H₁₂O₄RhHfF₁₂ (P1̄, No. 2)
functional: r2SCAN+rVV10
volume: 10 Å³ per atom

GaAs₃O₆ (Cmc2₁, No. 36)
functional: r2SCAN+U
volume: 16 Å³ per atom

CaBe2N2 (P-3m1)
functional: r²SCAN
volume: 9 Å³ per atom
measured: CaBe2N2 (I4/mcm): volume 10.64 Å³/atom (diffraction)

Sc3Tl (Pm-3m)
functional: r²SCAN
volume: 23 Å³ per atom

Tl3TaSe2S2 (P-421m)
functional: r2SCAN+rVV10
volume: 29 Å³ per atom

RuAl3 (P42/mnm)
functional: r2SCAN+rVV10
volume: 17 Å³ per atom

Ca₄SrO₅ (C2/m, No. 12)
functional: r2SCAN+rVV10
volume: 14 Å³ per atom

Al₃₁InN₃₂ (P4̄3m, No. 215)
functional: r²SCAN
volume: 11 Å³ per atom

AlZnSbTe (Pmn2₁, No. 31)
functional: r2SCAN+rVV10
volume: 29 Å³ per atom

HfBr (R3̄m, No. 166)
functional: r2SCAN+D4
volume: 25 Å³ per atom

Tm3Pt4 (R-3)
functional: r²SCAN
volume: 20 Å³ per atom

α-zinc molybdate
functional: r²SCAN
volume: 14 Å³ per atom
measured: volume 14.27 Å³/atom (diffraction)